formula; symmetry; case; theory; remark; result; lab value
InScO3; P63/mmc; same cell size and shape as InGaO3; DFT-HSE06; -; calculated band gap 4.63 eV; -
Li2OsFeN6; R-3; under an applied pressure of 8 GPa; DFT-PBE; -; "lattice constant a 5.107 Å; lattice constant c 12.08 Å; density 6.280 g/cm³; mean distance to the nearest neighbour 1.880 Å; shortest distance from Os to its first shell of neighbours 1.926 Å; longest distance from Os to its first shell of neighbours 1.926 Å"; -
Pb2SnTiO6; P4/mmm; -; DFT-PBE; doubtful: it includes the strain energy of another functional's geometry; formation energy -1.81 eV/atom; -
stannous fluoride; Fm-3m; -; AM05; -; calculated band gap 3.26 eV; -
L12 AuCu3; Pm-3m; -; DFT-r2SCAN; -; formation energy -0.05 eV/atom; formation enthalpy -29 kJ/mol (320 K)
TiSi2O6; C2; -; DFT-PBE; doubtful; mean electron effective mass 5.29 m_e; -
beryllium selenate; I-4; same cell size and shape as BeSO4; MACE-MPA-0 (machine-learned potential); without LO-TO splitting; highest zone-center phonon frequency 853 cm-1; -
titanium diselenide; -; 2D sheet; HSEsol; -; ionization energy 6.70 eV; -
Ga2AlP3; Cm; Cm order with 44% unlike pairs; DFT-PBE; -; formation energy -0.49 eV/atom; -
ordered ZnS0.75Se0.25; P3m1; ε_[0001] = +2%, uniaxial; DFT-PBE; -; hole mass (harmonic mean over directions) 0.385 m_e; -
PbIn2ZrO6; R32; -; SevenNet-l3i5+D3(BJ) (machine-learned potential); -; volume 13.6 Å³/atom; -
BaCu2O2; I41/amd; -; DFT-PBE; -; static dielectric constant 16.7; -